Calculated properties

Formula	Theory	Cell volume per atom [Å^3/atom]	measured
löllingite-type RuAs₂	GGA-PBEsol	16.5	volume 16.61 Å³/atom (diffraction)
rocksalt EuSe	HSE06	30.0	volume 29.66 Å³/atom (diffraction)
alpha-FeP₄	HSEsol	13.9	FeP4 (C2221): volume 14.13 Å³/atom (diffraction)
P-phase NaNbO₃	rVV10	12.2	volume 11.92 Å³/atom (diffraction)